DFT results

* InAl2BP4 [R3m]: r2SCAN+D3(BJ)-ATM ΔH_f -0.31 eV/atom
* Zr2As2S [P63/mmc]: GGA-PBEsol ρ_calc 5.654 g/cm3, mean nearest-neighbour (NN) spacing 2.630 Å, a-axis length 3.690 Å, unit cell dimension c 18.15 Å, As-site bond length averaged over the 4 nearest neighbours 2.809 Å
* ScSbSeTe2, atomically thin sheet, +1.2% biaxial strain in its plane: PET-OMAD-S (machine-learned potential) lowest optical phonon frequency at Γ (imaginary shown as negative) 44.64 cm^-1
* diamond-structure Pb [Fd-3m]: DFT-LDA volume per atom 37.1 Å³/atom [experimental value: Pb (Fm-3m): volume = 30.32 Å³/atom (diffraction)]
* HFeO2 [P-1], at 6 GPa: GGA-PBEsol volume per atom 8.3 Å³/atom [experimental value: HFeO2 (Cmc21) at ambient pressure: volume = 9.32 Å³/atom (diffraction)]
* ZrSiS4 [R-3m]: LAK (remark: doubtful: it includes the strain energy of another functional's geometry) ΔH_f -0.49 eV/atom
* NaMoSO [R3m]: PET-OMAD-S (machine-learned potential) K_0 98 GPa
* MnFeNi2 [Pmmm], +1% biaxial strain in the (100) plane: GGA-PBEsol magnetization M 1.87 μB per atom
* ordered AlTe0.5Se0.5, atomically thin sheet: DFT-LDA IP 5.71 eV
* MnFe2Pt3Ni6 [Pmm2]: PET-OMat-S (machine-learned potential) volume per atom 12.5 Å³/atom
* NaCl-type SnSe: GGA-PBEsol longitudinal wave speed c_L in a polycrystal 3.803 km/s, transverse elastic wave velocity in the polycrystal 2.074 km/s, Debye temperature derived from elastic moduli 231.8 K [experimental value: SnSe (Pnma): transverse speed of sound = 1250 m/s (ultrasonic pulse echo); SnSe (orthorhombic distorted rock salt, Pnma): Debye temperature = 188 K (300 K); SnSe (α, Pnma): longitudinal speed of sound = 2717 m/s]
* Ag2Co3 [R-3m], on the lattice of Ag2Cu3: GGA-PBEsol N(E) within ~0.2 eV of E_F 0.947 states/eV per atom, spin polarisation in the vicinity of the Fermi level -69.22 %, largest single-site spin moment (m_max) 1.783 μB
* RuNiSi4 [P4/mmm]: PET-OMat-S (machine-learned potential) (remark: without LO-TO splitting) ω_max(Γ) 373 cm^-1
* TiSn3S3Se5 [P3m1], +1% biaxial strain in the (0001) plane: MACE-MPA-0+D3(BJ) (machine-learned potential) elastic strain energy 1.992 meV per atom, average in-plane stress (σ_xx + σ_yy)/2 (tensile > 0) 1.332 GPa
* theta-Al2O3, -0.5% uniaxial strain along [010]: rigid-ion Morse (force field) elastic strain energy 0.214 meV per atom, axial stress under uniaxial loading (tensile positive) -1.578 GPa
* GaAlP2 [P-4m2], -1.5% uniaxial strain along [100]: GGA-PBEsol unit cell dimension c 5.490 Å, ρ_calc 3.272 g/cm3, mean nearest-neighbour (NN) spacing 2.351 Å, shortest P nearest-neighbour distance 2.349 Å, distance from P to its farthest first-shell neighbor 2.363 Å, average transverse strain 0.374 %
* cubic double perovskite Ba2CdOsO6: r²SCAN N(E) within ~0.2 eV of E_F 0.512 states/eV per atom, spin polarisation in the vicinity of the Fermi level 100 %, largest single-site spin moment (m_max) 1.409 μB
* WMo2ReSe8 [P-6m2]: PBE+D3(BJ) volume per atom 19.5 Å³/atom
* zinc-blende GaN: GFN1-xTB (tight binding) total energy per atom referenced to the wurtzite (B4) structure -10.82 meV per atom
* Bi2AuAlSe5 [P3m1]: GGA-PBEsol (remark: doubtful) N(E) within ~0.2 eV of E_F 0.150 states/eV per atom
* NiAgCu2 [I-4m2]: DFT-LDA N(E) within ~0.2 eV of E_F 0.461 states/eV per atom, average electron speed at the Fermi level 5.937 10⁵ m/s
* Si2GeSn [R3m], -1.5% biaxial strain in the (10-10) plane: GFN1-xTB (tight binding) elastic strain energy 4.673 meV per atom, average in-plane stress (σ_xx + σ_yy)/2 (tensile > 0) -1.986 GPa
* Y4Se3 [R-3m]: GGA-PBEsol C33 112.5 GPa, C44 47.01 GPa, Hill-averaged Poisson ratio 0.285, longitudinal wave speed c_L in a polycrystal 4.633 km/s, transverse elastic wave velocity in the polycrystal 2.539 km/s, Debye temperature derived from elastic moduli 288.7 K
* Fe2Co3Ag3 [P4mm], +1.5% uniaxial strain along [001], other dimensions held: DFT-LDA (remark: doubtful) spin polarisation in the vicinity of the Fermi level -56.22 %
* SnSi2CGe2 [P3m1], -1% uniaxial strain along [0001]: PET-OMat-S (machine-learned potential) volume per atom 19.9 Å³/atom
* Sr2RhO4 [I4/mmm], at 9 GPa: r²SCAN magnetization M 0.16 μB per atom
* ZnIn2Se4 [I-4]: PBE+D4 (remark: without LO-TO splitting) ω_max(Γ) 237 cm^-1
* PtSeTe [P3m1], at 3 GPa: PBE+D3(BJ) a-axis length 3.894 Å, unit cell dimension c 4.775 Å, ρ_calc 10.64 g/cm3, mean nearest-neighbour (NN) spacing 2.594 Å, shortest Se nearest-neighbour distance 2.572 Å, distance from Se to its farthest first-shell neighbor 2.572 Å
* ordered GaTe0.5S0.5 [P-6m2]: r2SCAN+rVV10 (remark: without LO-TO splitting) ω_max(Γ) 319 cm^-1
* TiAgCu2 [Fm-3m]: EAM (force field) volume per atom 14.9 Å³/atom
* Pd2In [P63/mmc]: r²SCAN ΔH_f -0.53 eV/atom [experimental value: Pd2In (Pnma): formation enthalpy = -181.2 kJ/mol (powder, 320 K, liquid-tin solution calorimetry)]
* LaBiGa2O6 [P4/mmm], at 5 GPa: GGA-PBEsol calculated bandgap energy 2.55 eV